Calculated properties

PaBr2Cl (Imm2)
functional: r2SCAN+rVV10
nearest neighbours (Pa–Cl): 2.75 Å
nearest neighbours (Pa–Br): 2.92 Å

La4N2S3 (C2/m)
functional: r2SCAN+rVV10
hole mass (at 10° from the normal to the ab plane): 0.89 m_e
hole mass (along b): 1.8 m_e
hole mass (at 10° from a): 8.7 m_e

C₄H₁₀Cl₂CuN₂O₄ (C2/c)
functional: r2SCAN+rVV10
electrons per atom (filled shells, N 2p): 3.6
band centre from the valence band top (filled shells, N 2p): -5.47 eV
electrons per atom (filled shells, H 1s): 0.5
band centre from the valence band top (filled shells, H 1s): -6.44 eV
electrons per atom (filled shells, Cu 3d): 9.3
band centre from the valence band top (filled shells, Cu 3d): -1.86 eV

Ca₄ScNb₃N₈ (R-3m)
functional: r²SCAN
reflectance (450 nm): 33 %
reflectance (550 nm): 27 %
reflectance (633 nm): 17 %
reflectance (650 nm): 16 %

GaPSe4 (P-42c)
functional: r2SCAN+rVV10
electron density of states mass: 0.74 m_e
effective density of conduction states at 300 K: 1.6e+19 per cm³
distance to the next conduction band: 0.87 eV
hole mass: 1.2 m_e
hole density of states mass: 1.1 m_e
effective density of valence states at 300 K: 2.7e+19 per cm³

K₃Al₂P₃ (P2₁/m)
functional: r2SCAN+rVV10 shifted to the HSE06 gap
refractive index at long wavelengths: 2.44
electronic permittivity: 5.94
refractive index at 589 nm: 2.67
birefringence at long wavelengths: 0.163
birefringence at 589 nm: 0.228
onset of direct absorption at 1 per μm: 2.62 eV

Rb₂KIrO₆ (Fm-3m)
functional: r²SCAN
mean electron effective mass: 1.40 m_e

LaSc3Ga4 (Pmma)
functional: r²SCAN
states at the Fermi level per eV per atom of its element (La 5d): 0.85
states at the Fermi level per eV per atom of its element (La 4f): 0.098
states at the Fermi level per eV per atom of its element (Sc 3d): 0.81
states at the Fermi level per eV per atom of its element (Ga 4s): 0.040
states at the Fermi level per eV per atom of its element (Ga 4p): 0.22

SrNi4C (P6/mmm)
functional: r²SCAN
field gradient Vzz (C): 0.28 ×10²¹ V/m²
field gradient's asymmetry (C): 0.00

Ti6Sn5 (Immm)
functional: r²SCAN
volume: 19.6 Å³/atom
measured: volume = 20.18 Å³/atom (diffraction)

SrLaCuAlO₅ (Pbcm)
functional: r2SCAN+U
net magnetic moment: 0.00 μB/atom

Cs₂Y₇CBr₁₈ (R-3)
functional: r2SCAN+rVV10
nearest neighbours (Y–C): 2.59 Å
nearest neighbours (Y–Br): 2.78 Å
nearest neighbours (Cs–Br): 3.83 Å

Mo₂N (Pmmn)
functional: r²SCAN
remark: metallic, and in good metals electrons carry most of the heat
electronic thermal conductivity by Wiedemann Franz at 300 K: 28 W/(m K)
bulk over shear modulus: 2.84
longitudinal sound speed: 7.05 km/s
transverse sound speed: 3.45 km/s
mean sound speed: 3.88 km/s
Debye temperature: 505 K
minimum lattice thermal conductivity: 1.5 W/(m K)

Cs₅Au₂Po (I4/mcm)
functional: r²SCAN
mean Bader basin volume (Cs): 46.0 Å³
mean Bader basin volume (Au): 46.7 Å³
mean Bader basin volume (Po): 73.0 Å³

NaLiMnCl4 (Imma)
functional: HSE06
calculated band gap: 5.22 eV

Cs₂HgF (C2/m)
functional: r2SCAN+rVV10
wavelength (dip in reflectance): 430 nm
reflectance (dip in reflectance): 7 %

La₃PSe₂ (C2/m)
functional: r2SCAN+rVV10
interband ε2 (0.5 eV): 33
interband ε2 (0.75 eV): 6.3
interband ε2 (1 eV): 2.3
interband ε2 (1.25 eV): 1.3
interband ε2 (1.5 eV): 0.86
interband ε2 (2 eV): 1.2

Cs₂B₁₂I₁₂ (R-3)
functional: r2SCAN+rVV10
bulk over shear modulus: 2.66
longitudinal sound speed: 1.97 km/s
transverse sound speed: 0.99 km/s
mean sound speed: 1.11 km/s
Debye temperature: 106 K
minimum lattice thermal conductivity: 0.23 W/(m K)

Cs₂Al₂Sb₂O₇ (P-3m1)
functional: r²SCAN
field gradient Vzz (Cs): 4.06 ×10²¹ V/m²
field gradient's asymmetry (Cs): 0.00
quadrupole coupling size (Cs): 0.337 MHz
highest NQR line (Cs): 0.072 MHz
field gradient Vzz (Al): -0.94 ×10²¹ V/m²
field gradient's asymmetry (Al): 0.00

C₂H₈AuClN₄S₂ (C2/c)
functional: r2SCAN+rVV10
volume: 12.0 Å³/atom
measured: volume = 12.55 Å³/atom (293 K, diffraction)

MgCoP₂O₇ (P-1)
functional: r2SCAN+U
mean Bader basin volume (Mg): 4.8 Å³
mean Bader basin volume (Co): 10.5 Å³
mean Bader basin volume (P): 2.7 Å³
mean Bader basin volume (O): 14.1 Å³

BaHgNpBr6 (P312)
functional: r2SCAN+rVV10
mean Bader charge (Ba): 1.58 e
mean Bader charge (Hg): 0.06 e
mean Bader charge (Np): 2.13 e
mean Bader charge (Br): -0.63 e

ScHf2Rh (Immm)
functional: r²SCAN
absorption of a small sphere in water (400 to 700 nm): 17 μm²/μm³
absorption of a small sphere in water (700 to 1350 nm): 5.2 μm²/μm³

Sr₂ZnGa₃ (Fmmm)
functional: r²SCAN
field gradient Vzz (Zn): 7.20 ×10²¹ V/m²
field gradient's asymmetry (Zn): 0.04
quadrupole coupling size (Zn): 21.2 MHz
highest NQR line (Zn): 6.37 MHz